First-principles data

Task: estimate the DFT-PBEsol result for tetragonal CoNi2Pd [P4/mmm] (+2% biaxial strain in the (001) plane).
Answer: magnetization M 0.83 μB per atom

Q: What does DFT-PBE give for Sc11Fe3Ir [Fm-3m]?
A: The magnetization M is 0.00 μB per atom.

Task: estimate the DFT-PBEsol result for tetragonal Nb2MnFeIr2Al2 [P-4m2] (+0.75% biaxial strain in the (001) plane).
Answer: magnetization M 0.11 μB per atom

Q: What does DFT-HSE06 give for tetragonal BaCaMnCoO5 [I4/mmm] (+2% uniaxial strain along [001])?
A: The magnetization M is 0.78 μB per atom.

Task: estimate the EV93 result for monoclinic Mg2MnCdSeTe3 [Pm] (on the lattice of Mg2CdHgSeTe3).
Answer: magnetization M 0.63 μB per atom

Q: What does DFT-PBEsol give for monoclinic Sc4Mn2Fe2Si3Ge [Pm] (+1.5% biaxial strain in the (010) plane)?
A: The magnetization M is 0.40 μB per atom.

Q: What does WC give for Pb2NiF6 [P-3m1] (on the lattice of Ba2NiF6)?
A: The magnetization M is 0.22 μB per atom.

Task: estimate the DFT-r2SCAN result for VCu8 [I4/mmm].
Answer: magnetization M 0.31 μB per atom

Q: What does AM05 give for monoclinic NiVO4 [C2/m]?
A: The magnetization M is 0.11 μB per atom.

As measured, unstrained SrFeO3 (Pm-3m) has a saturation moment per atom of 0.7 μB (in a saturating field, 4 K, pulsed-field magnetization along [111]).
Task: estimate the DFT-r2SCAN result for cubic perovskite SrFeO3 [Pm-3m] (+2% biaxial strain in the (001) plane).
Answer: magnetization M 0.79 μB per atom

As measured, CuCr2S4 (spinel, Fd-3m) has a saturation moment per atom of 0.654 μB (4 K).
Task: estimate the DFT (LDA) result for monoclinic CuCr2S4 [P2/m].
Answer: magnetization M 0.72 μB per atom

Q: What does DFT-PBEsol give for FeCoPt5 [R3m] (+1% uniaxial strain along [0001])?
A: The magnetization M is 0.89 μB per atom.

Task: estimate the rVV10 result for cubic C4H12Br4FeP [F-43m] (+1% biaxial strain in the (001) plane).
Answer: magnetization M 0.23 μB per atom

Task: estimate the DFT-PBEsol result for Co4Ni3Ir [P2/m].
Answer: magnetization M 1.10 μB per atom

Q: What does DFT-PBEsol give for tetragonal NpIr2Si2 [P4/nmm] (remark: not the ground state)?
A: The magnetization M is 0.69 μB per atom.

Q: What does DFT-r2SCAN give for tetragonal Co5Al4Ge [P4/mmm] (spins alternating (100) planes)?
A: The magnetization M is 0.00 μB per atom.